PBE+D3(BJ) predicts that ZnPb3O4 in I4mm has an average electron effective mass of 0.48 m_0.
GGA-PBE predicts that Te2MoO9 in P4/mmm (at 5 GPa) has a unit-cell parameter a of 3.793 Å, a lattice parameter c of 11.37 Å, a density of 5.026 g/cm³, a mean nearest-neighbor separation of 1.892 Å, a d_min(Te–first shell) of 1.897 Å and a distance from tellurium to the furthest atom in its first coordination sphere of 1.910 Å.
LDA predicts that CoCu in Fd-3m has a net magnetic moment μ of 0.81 μB/atom.
GGA-PBE gives TaMnRhAl in F-43m (on the lattice of TaMnCoAl) a longitudinal sound velocity vl (polycrystalline) of 6.509 km/s, a polycrystalline transverse sound velocity of 3.507 km/s and a Debye temperature (elastic) of 494.5 K.
MACE-MPA-0 (machine-learned potential) predicts that BaCaZr2O6 in P4/mmm (on the lattice of BaSrZr2O6) (remark: without LO-TO splitting) has a top zone-centre optical mode of 767 cm^-1.
rSCAN predicts that a 2D sheet of CoPS4 has a calculated smallest valence-to-conduction band gap at the same k-point of 1.423 eV.
LDA gives GeO2 in I41/amd an atomic volume of 10.1 Å3/atom. When GeO2 (P42/mnm) is measured, the volume is 9.23 Å³/atom (diffraction).
GGA-PBE gives Cs4As3Cl3 in Cm (+1% biaxial strain in the (001) plane) a calculated smallest valence-to-conduction band gap at the same k-point of 0.458 eV.
r²SCAN gives Si2GeP4 in P21/m (+4.5% uniaxial strain along [001]) a unit-cell parameter a of 9.668 Å, a lattice parameter b of 3.668 Å, a lattice parameter c of 10.27 Å, a density of 2.678 g/cm³, a mean nearest-neighbor separation of 2.259 Å and a d_min(Ge–first shell) of 2.330 Å.
revPBE predicts that BaSrNbTiO6 in P4mm (+2.4% biaxial strain in the (001) plane, other dimensions held) has a density of states N(E) averaged over approximately EF ± 0.2 eV of 0.217 states/eV per atom.
GGA-PBEsol gives L12 TiPd3 an elastic tensor component C44 of 127.3 GPa, a νH of 0.292, a longitudinal sound velocity vl (polycrystalline) of 5.697 km/s, a polycrystalline transverse sound velocity of 3.086 km/s and a Debye temperature (elastic) of 421.0 K.
GGA-PBE gives In3Cu5O4 in C2/m a d_min(Cu–first shell) of 1.847 Å and a distance from copper to the furthest atom in its first coordination sphere of 1.867 Å.
GGA-PBEsol gives CoPt2Ni in Pmmm (-1.5% biaxial strain in the (001) plane) an atomic volume of 12.6 Å3/atom.
PET-OMat-S (machine-learned potential) predicts that Ta4WMo3N8 in C2/m (+2.25% biaxial strain in the (010) plane, other dimensions held) has a strain energy of 26.67 meV/atom and an average of the two in-plane principal stresses (tension taken as positive) of 17.22 GPa.
PBE+D3(BJ) predicts that SnZrGe2O8 in Pmm2 has a hole conductivity effective mass (directional harmonic mean) of 1.711 m_0.
PW91 gives CaF2 in Fm-3m (+1% biaxial strain in the (001) plane) a hole conductivity effective mass (directional harmonic mean) of 2.028 m_0.